First-principles data

(0 0 1) HfTi2N3 surface (Immm), 4.6 Å thick film
functional: PBEsol
computed E_g: 0.0 eV

GaAlSb2 (Cm), (010) surface, 5.5 Å film
functional: PBEsol
mean distance to the closest neighbouring atom: 2.837 Å
film thickness measured between the outermost atomic centers: 3.507 Å
minimum interatomic distance: 2.797 Å

zinc-blende BP (F-43m)
functional: MACE-MPA-0 (machine-learned potential)
V/N: 12 Å³/atom
observed: volume = 11.77 Å³/atom (diffraction)

(11-20) AgIn surface (P-6m2), 8.1 Å thick film
functional: PBE
WF: 4.1 eV

β-InSe, ultrathin sheet, 2-layer
functional: HSE06
computed direct band gap: 1.827 eV
observed: bulk InSe (P63/mmc): band gap = 1.34 eV (single crystal, 17 K, optical absorption edge)

Zr3Ge3N8 (C2), Ga_Ge defect (site 2 of 2), 1-in-6 replacement
functional: LDA
remark: doubtful: it includes the strain energy of another functional's geometry
ΔE_sub: 0.7 eV

(0 0 1) PtCuAl2 surface (P21), 4.8 Å thick film
functional: PET-MAD-S 1.6 (machine-learned potential)
surface energy: 1.3 J/m2

(10-10) Ge surface (P63/mmc), 10.3 Å thick film
functional: PBEsol
remark: doubtful: the cells may differ in a second way, such as a distortion that only some of them made, so their differences needn't come from the stated change
surface energy: 0.4 J/m2
observed: Ge (Fd-3m): surface energy = 1.06 J/m² ({111} implied)

rutile VO2 (P42/mnm), (001) surface, 7.1 Å film
functional: PBE
WF: 4.8 eV
observed: VO2 (P21/c): work function = 4.81 eV

MoAlB MAB phase
functional: PBE
electronic DOS in a window of about ±0.4 eV centered on the Fermi energy: 0.224 states/eV per atom

BiSb3Se4Te2 (Pm)
functional: PBE+D3(BJ)
remark: doubtful: the gap is so narrow that the bands may be inverted
hole effective mass (harmonic mean over directions): 0.117 mₑ

CuSn3O4 (Pmm2), ultrathin sheet, 3-layer
functional: r2SCAN+rVV10
remark: doubtful
WF: 4.9 eV

Pu2C3-type La2C3
functional: r²SCAN
electronic DOS in a window of about ±0.4 eV centered on the Fermi energy: 0.609 states/eV per atom

MnBi2Te4, neutral Bi_Mn defect in a sheet, 28-site supercell, all Δμ = 0 relative to the elemental phases
functional: PBEsol
formation enthalpy: 0.1 eV

ordered In0.5Ga0.5Sb (P3m1)
functional: PET-MAD-S 1.6+D3(BJ) (machine-learned potential)
Voigt–Reuss–Hill shear modulus: 24.67 GPa
Hill-averaged Young's modulus: 62.82 GPa
C11: 80.94 GPa
C12: 31.50 GPa
C13: 23.11 GPa
C33: 98.76 GPa

Cr3S4-type FeTi2S4 (C2/m), (001) surface, 15.8 Å film
functional: PBE
WF: 4.5 eV